First-principles data

SevenNet-0 (machine-learned potential) predicts that HfZr2GeO8 (space group Cm) has a formation energy of -2.93 eV per atom.
PET-OMAD-S (machine-learned potential) predicts that Sn2GeSi3N8 (space group Pm) has a formation energy of -0.53 eV per atom.
DFT-PBEsol gives Ta2PSbS2 (space group Cm) (remark: doubtful: it includes the strain energy of another functional's geometry) a formation energy of -0.66 eV per atom.
DFT (LDA) predicts that Zn3In2GeO8 (space group Cm) (remark: doubtful: it includes the strain energy of another functional's geometry) has a formation energy of -1.77 eV per atom.
DFT (LDA) gives alpha2-trititanium aluminide a formation energy of -0.30 eV per atom. In experiments on it, the formation enthalpy is -96 kJ/mol, or -0.25 eV/atom.
DFT-PBEsol gives TiTaRuCu (space group P4mm) a formation energy of -0.25 eV per atom.
MACE-MPA-0 (machine-learned potential) gives Ni3Ag3Sn2 (space group Pmm2) a formation energy of 0.04 eV per atom.
DFT-r2SCAN predicts that NbSiC2 (space group P3m1) (remark: doubtful: it includes the strain energy of another functional's geometry) has a formation energy of -0.08 eV per atom.
DFT-PBEsol gives Zr6CoGa2 (space group P-62m) a formation energy of -0.44 eV per atom.
DFT-PBE gives Hf2ZrRuN4 (space group Pmmm) a formation energy of -1.20 eV per atom.
rSCAN predicts that PZT 50/50 (space group P4mm) (remark: doubtful: it includes the strain energy of another functional's geometry) has a formation energy of -2.70 eV per atom.
PET-MAD-S 1.6 (machine-learned potential) gives CdSiN2 (space group R3m) a formation energy of -0.25 eV per atom.